DFT results

Calculations on FeSe (iron selenide) (space group #194) with HSE12s (remark: not the ground state) yield a largest spin moment on one atom of 3.411 μB. With ωB97X, we obtain for the manganese lead oxide MnPb3O8 (space group #166) a largest spin moment on one atom of 3.097 μB. With HSEsol, we obtain for the magnesium iron oxide Mg2FeO4 (space group #65) (uud state) a largest spin moment on one atom of 2.047 μB. With optB86b-vdW+U, we obtain for the potassium gadolinium telluride KGdTe2 (space group #166) (+1.5% [1-100] uniaxial strain) a largest spin moment on one atom of 6.880 μB. With HSE06+D3(BJ), we obtain for C10H6Br2CuI4N2 (space group P-1) a largest spin moment on one atom of 0.613 μB. With LDA, we obtain for the sodium terbium oxide NaTbO2 (space group #141) a largest spin moment on one atom of 5.883 μB. Calculations on the chromium zinc oxide Cr3Zn3O8 (space group #166) (moments aligned in the same direction) with r2SCAN yield a largest spin moment on one atom of 2.252 μB. With HLE17, we obtain for NiWO4 (nickel tungstate) (space group #13) (at 8 GPa) a largest spin moment on one atom of 1.596 μB. Measurements on NiWO4 (P2/c) at ambient pressure find an ordered moment of 2.25 μB (single crystal, for Ni, single-crystal neutron diffraction). Calculations on the zirconium tantalum vanadium oxide ZrTaV2O6 (space group #146) with HSE06 yield a largest spin moment on one atom of 2.523 μB. Calculations on the strontium manganese fluoride SrMnF6 (space group #149) with SCAN yield a largest spin moment on one atom of 2.704 μB. Calculations on ZnMn4Se2Te3 (space group #119) with r2SCAN yield a largest spin moment on one atom of 4.484 μB. Calculations on the sodium palladium nickel oxide Na2PdNiO4 (space group #10) (uud state) with HSE06 yield a largest spin moment on one atom of 1.692 μB. Calculations on the calcium lanthanum manganese oxide CaLa2MnO6 (space group #148) with r2SCAN+rVV10 yield a largest spin moment on one atom of 2.626 μB and an orbital moment of the most magnetic element of -0.019 μB. Calculations on the neptunium nickel germanide NpNi2Ge2 (space group #123) (under uniaxial strain of +1.5% in the [001] direction, other dimensions fixed) with LDA yield a largest spin moment on one atom of 3.444 μB. Calculations on Y3TiO6 (space group R3) with HSE06 yield a largest spin moment on one atom of 0.761 μB. With PBE+U, we obtain for Ni3Ga4O6F6 (space group #217) a largest spin moment on one atom of 1.830 μB. Calculations on RbVS2O8 (space group #12) with r2SCAN yield a largest spin moment on one atom of 1.860 μB. With PBEsol, we obtain for the cesium erbium selenide CsErSe2 (space group #166) (with the lattice vectors of CsErS2) a largest spin moment on one atom of 2.722 μB. With HSE06, we obtain for Na2FeRuSe6 (space group R-3) (remark: doubtful) a largest spin moment on one atom of 3.493 μB. Calculations on MnNiS2O8 (space group #164) with MS2 yield a largest spin moment on one atom of 4.610 μB. With HSE03, we obtain for intermetallic FeSnAl (space group #107) (with the lattice vectors of FeGaAl) a largest spin moment on one atom of 1.360 μB. Calculations on intermetallic Mn2PbAl (space group #123) with HSE06 (remark: doubtful: the cells may differ in a second way, such as a distortion that only some of them made, so their differences needn't come from the stated change) yield a largest spin moment on one atom of 4.006 μB. Calculations on the rubidium copper manganese telluride RbCuMnTe2 (space group #119) (+1.2% [001] uniaxial strain) with HSE06 yield a largest spin moment on one atom of 4.449 μB, an energy relative to the unstrained cell of 0.308 meV/atom and a uniaxial stress, positive in tension of 0.343 GPa. With vdW-DF-C09, we obtain for LaCrO3 (lanthanum chromite) (space group #74) a largest spin moment on one atom of 2.435 μB. In experiments on LaCrO3 (Pnma), the ordered moment is 2.49 μB (powder, for Cr, neutron diffraction).